Calculated properties

SevenNet-0 (machine-learned potential) predicts that a neutral vanadium vacancy defect in Ti3VN4 (Cmmm) (32-atom simulation cell, with respect to the elemental phases) has a defect formation energy of 2.21 eV.
rMS-RPBEl predicts that LaIrNi2 (R3m) has a calculated E_gap of 0.00 eV.
HSE gives the SrSnS2(100) surface (P2_1/m) (4.2 Å thin film) a calculated smallest valence-to-conduction band gap at the same k-point of 2.786 eV.
vdW-DF-C09 gives AlB2-type yttrium diboride (P6/mmm) a volume of 11.9 Å³ per atom. Measurements on it find a volume of 11.98 Å³/atom (diffraction).
PET-MAD-S 1.6 (machine-learned potential) predicts that LaNi2Si2 (P4/nmm) has a volume of 16.0 Å³ per atom.
DFT-LDA predicts that a neutral Bi vacancy in Ti2MoBi (P4/mmm) (32-atom cell) has an electronic DOS in a window of about ±0.4 eV centered on the Fermi energy of 0.766 states/eV per atom.
GGA-PBEsol gives CrCo5Ga4 (P4/mmm) (remark: without LO-TO splitting) a maximum zone-center phonon frequency (no LO-TO splitting) of 307 1/cm.
HSE12s predicts that the Al2MoO6(100) surface (P4_2/mnm) (4.5 Å thin film) has an IP of 8.86 eV.